First-principles data

DFT (LDA) gives a free-standing 2D crystal of CdHfCl₆ [R3] (1 layer) (remark: doubtful: it includes the strain energy of another functional's geometry) a ΔH_f of -1.70 eV/atom.

DFT-r2SCAN predicts that a Ta₂W₂Mo(010) slab [Fmm2] (4.6 Å film) (remark: doubtful: it includes the strain energy of another functional's geometry) has a surface energy of 2.99 J/m2.

DFT-PBE predicts that the (11-20) surface of BiYO3 [P3m1] (7.5 Å film) has a calculated bandgap energy of 2.63 eV. As measured, BiYO3 (defective fluorite-type cubic, Fm-3m) has a smallest direct gap of 3.6 eV (film, spectroscopic ellipsometry and optical transmission).

DFT-PBEsol gives an ordered HgS₀.₅Se₀.₅(010) slab [Cm] (4.3 Å film) a calculated direct band gap of 1.458 eV.

rVV10 gives a free-standing 2D crystal of Sn₂GeZnO₄ [Pm] (1 layer) (remark: doubtful) an ionization potential of 5.03 eV.

DFT-r2SCAN gives a neutral C interstitial in ZrTiSi4 [F222] (36-atom cell) an electronic density of states near the Fermi level (within about 0.4 eV) of 0.290 states/eV per atom.

PBEsol+D3(BJ)-ATM gives a neutral Zr vacancy in rock-salt ZrN [Fm-3m] (32-atom cell, N-rich) (remark: doubtful) a defect formation enthalpy ΔH_f of 0.10 eV.

PET-MAD-S 1.6 (machine-learned potential) gives an Al substitutional on Sn in cubic BaSnO₃ [Pm-3m] (1 in 8) a substitution energy of -1.09 eV.

DFT-PBE gives Li₂AsPSe₄ [P1] a ΔH_f of -0.54 eV/atom.

HSE06@PBE predicts that the (0001) surface of alpha-Ga2O3 [R-3c] (6.7 Å film) has an electron affinity (EA) of 3.67 eV. In experiments on Ga2O3 (C2/m), the electron affinity is 4 eV.

DFT-PBEsol gives rutile OsO₂ a cell parameter a of 4.471 Å, a c of 3.193 Å, a density ρ of 11.56 g/cm3, an average distance from each atom to its closest neighbor of 1.953 Å and a shortest interatomic distance of 1.953 Å. When it is measured, a = 4.51, c = 3.19 Å (tetragonal) and the density is 11.4 g/cm³ (tetragonal, 298 K).

DFT-r2SCAN predicts that a B substitutional on Si (next to 1 Ge and 3 Sn) in ordered Sn₀.₅Ge₀.₂₅Si₀.₂₅ [P3m1] (1 in 8) has a cell parameter a of 4.216 Å, a c of 14.14 Å, an avg. dopant–NN distance (4 neighbors) of 2.298 Å and a relative change in volume per atom of -2.840 %.